Calculated properties

According to LDA, beta-zirconium monosilicide (+0.75% strain applied along the [100] axis) has a volume of 17.1 Å^3/atom. Measurements on unstrained ZrSi (Cmcm) find a volume of 17.49 Å³/atom (diffraction).
According to LDA, AsTe2 (space group R-3m) has a volume of 27.0 Å^3/atom.
At the GGA-PBEsol level, ordered Ba0.25Ca0.75Se (space group I4/mmm) shows a volume of 28.3 Å^3/atom.
According to PET-OMat-S (machine-learned potential), bismuth monotelluride (space group Fm-3m) (-1.5% (001) biaxial strain) has a volume of 33.7 Å^3/atom. As measured, unstrained BiTe (Fm-3m) has a volume of 33.85 Å³/atom (diffraction).
At the GGA-PBEsol level, TiCuNiGa intermetallic (space group F-43m) shows a volume of 12.6 Å^3/atom.
According to rMS-RPBEl, full-Heusler ZrCo2Ga (-2% (001) biaxial strain) has a volume of 13.5 Å^3/atom.
According to HSE, PdCo3SiGe3 (space group Cm) has a volume of 13.3 Å^3/atom.
At the r²SCAN level, Mn5Te4 (space group I4/m) (spins ferromagnetic) shows a volume of 24.9 Å^3/atom.